Formula; Space group; Case; Method; Volume [Å3/atom]; experiment
tellurium; No. 154; -; rev-vdW-DF2; 35.5; -
Co2Au; P63/mmc; at 6 GPa; PBEsol; 12.6; -
SnC3O8; C2/m; -; LDA; 8.7; -
PbSi5C5Sn; P3m1; -; MACE-MPA-0 (machine-learned potential); 14.3; -
ScTlS₂; No. 194; -; LDA; 21.5; -
NaLaVO₄; No. 107; ferromagnetically ordered; revPBE; 13.0; -
NaSbO3; Pm-3m; -; r2SCAN; 11.9; NaSbO3 (R-3): volume = 12.92 Å³/atom (diffraction)
Ag₂CuSn; No. 156; P = 10 GPa; r2SCAN; 16.5; -